Simulation summary

According to WC, a nitrogen atom occupying an oxygen lattice site (site 1 of 4) in K2ZnSi2O6 (C2221) (1 out of 24) has a calculated widest gap near the Fermi level of 2.975 eV and a calculated gap between filled and empty levels of 0.964 eV.
According to HSE06 hybrid DFT, Li substituting for Na in Fr2NaTlCl6 (Fm-3m) (1 in 4) (remark: doubtful) has a calculated widest gap near the Fermi level of 3.116 eV.
According to HSEsol, a neutral sulfur-on-silicon antisite in a sheet of SiS (simulation box of 48 atoms) has a calculated widest gap near the Fermi level of 0.844 eV and a calculated gap between filled and empty levels of 0.000 eV.
At the r²SCANh level, yavapaiite-type BaHfP2O8 shows a calculated widest gap near the Fermi level of 6.563 eV and a calculated gap between filled and empty levels of 6.563 eV.
According to HSE12, Rb2HgO2 (I4/mmm) has a calculated widest gap near the Fermi level of 4.082 eV and a calculated gap between filled and empty levels of 4.082 eV.
According to HSE06 hybrid DFT, a neutral gallium-on-phosphorus antisite (next to 4 Ga) in InGa2Al3P6 (P3m1) (simulation box of 48 atoms) (remark: doubtful) has a calculated widest gap near the Fermi level of 0.636 eV, a net spin moment of the cell of 0.500 μB and a largest spin moment on one atom of 0.102 μB.
As measured, Sb2S3 (Pnma) has a band gap of 1.7 eV (orthorhombic stibnite, single crystal, optical absorption). At the DD-r²SCANH level, stibnite Sb2S3 (Pnma) shows a calculated widest gap near the Fermi level of 1.808 eV and a calculated gap between filled and empty levels of 1.808 eV.
According to r²SCAN50, a gallium atom occupying a zinc lattice site in ZnInPS (R3m) (1 out of 7) (remark: doubtful) has a calculated widest gap near the Fermi level of 2.499 eV.
According to HSE06 hybrid DFT, neutral copper at an interstitial site in AgIn5S4Se4 (P-42m) (simulation box of 28 atoms) has a calculated widest gap near the Fermi level of 0.922 eV and a calculated gap between filled and empty levels of 0.000 eV.
According to HSE06 hybrid DFT, a neutral chlorine vacancy (next to 6 Cs) in Cs3MnCl5 (I4/mcm) (simulation box of 36 atoms) has a calculated widest gap near the Fermi level of 5.027 eV, a calculated gap between filled and empty levels of 0.103 eV, a net spin moment of the cell of 19 μB and a largest spin moment on one atom of 4.448 μB.
At the DD-RSH-CAM level, Zn8S4Se3Te (Pmm2) shows a calculated widest gap near the Fermi level of 2.303 eV and a calculated gap between filled and empty levels of 2.303 eV.
According to HSE06 hybrid DFT, an indium atom occupying a niobium lattice site in cubic double perovskite Sr2AlNbO6 (1 out of 4) (remark: doubtful: the run may have ended in a false, metastable or unconverged electronic or spin state) has a calculated widest gap near the Fermi level of 4.167 eV, a net spin moment of the cell of 0.500 μB and a largest spin moment on one atom of 0.068 μB.
At the HSE06 hybrid DFT level, a bismuth atom occupying a selenium lattice site (site 3 of 7) in Cd5Zn2Se7 (R3m) (1 out of 21) shows a calculated widest gap near the Fermi level of 0.636 eV, a calculated gap between filled and empty levels of 0.636 eV, a net spin moment of the cell of 1 μB and a largest spin moment on one atom of 0.262 μB.
According to r²SCANh, an oxygen atom occupying a chlorine lattice site (next to 1 Au) in Cs2CuAuCl6 (I4/mmm) (1 out of 18) has a calculated widest gap near the Fermi level of 1.819 eV, a calculated gap between filled and empty levels of 0.600 eV, a net spin moment of the cell of 1 μB and a largest spin moment on one atom of 0.575 μB.
At the r²SCAN+D3(BJ) level, neutral oxygen at an interstitial site in ScGa4Al3N8 (Cm) (simulation box of 32 atoms) shows a calculated widest gap near the Fermi level of 3.293 eV and a calculated gap between filled and empty levels of 3.293 eV.
According to DFT (PBEsol), a platinum atom occupying a lithium lattice site in NaLi2AsO4 (Pmn21) (with 25% platinum) has a calculated widest gap near the Fermi level of 0.903 eV and a calculated gap between filled and empty levels of 0.000 eV.
According to HSE06 hybrid DFT, a tungsten atom occupying a molybdenum lattice site in wurtzite-derived Zn3MoN4 (1 out of 4) has a calculated widest gap near the Fermi level of 3.439 eV and a calculated gap between filled and empty levels of 3.439 eV.
At the DFT (PBEsol) level, a germanium atom occupying an arsenic lattice site (site 1 of 2) in Ba8AgAs5 (I-4) (with 10% germanium) shows a calculated widest gap near the Fermi level of 0.383 eV and a calculated gap between filled and empty levels of 0.000 eV.
Experimentally, undoped BaGe7P12 (R-3) has a band gap of 1.6 eV (powder, diffuse reflectance). According to HISS, a lead atom occupying a germanium lattice site (6-fold site) in BaGe7P12 (R-3) (with 7.14% lead) has a calculated widest gap near the Fermi level of 1.572 eV and a calculated gap between filled and empty levels of 1.572 eV.
At the DSH level, a neutral magnesium vacancy in CaMg2MnSe4 (Fmmm) (simulation box of 32 atoms) shows a calculated widest gap near the Fermi level of 2.027 eV, a calculated gap between filled and empty levels of 0.517 eV, a net spin moment of the cell of 2 μB and a largest spin moment on one atom of 4.651 μB.
According to BEEF-vdW, a neutral I-on-Br antisite (site 1 of 2) in PtBr2I2 (P-1) (30-atom cell) has a calculated widest gap near the Fermi level of 0.815 eV and a calculated gap between filled and empty levels of 0.815 eV.
According to HSE06 hybrid DFT, NiVO4 (Imma) has a calculated widest gap near the Fermi level of 2.043 eV, a calculated gap between filled and empty levels of 2.043 eV and a largest spin moment on one atom of 0.940 μB.
At the r2SCAN meta-GGA level, an aluminum atom occupying a silicon lattice site (site 4 of 5) in SnSi7Ge8 (Pmm2) (1 out of 14) shows a calculated widest gap near the Fermi level of 0.405 eV and a calculated gap between filled and empty levels of 0.000 eV.
According to CAM-B3LYP, Si substituting for N (next to 1 Al, 2 Ga and 1 In) in InGaAlN3 (Cc) (4.17% Si) has a calculated widest gap near the Fermi level of 3.546 eV, a calculated gap between filled and empty levels of 3.546 eV, a net spin moment of the cell of 1 μB and a largest spin moment on one atom of 0.270 μB.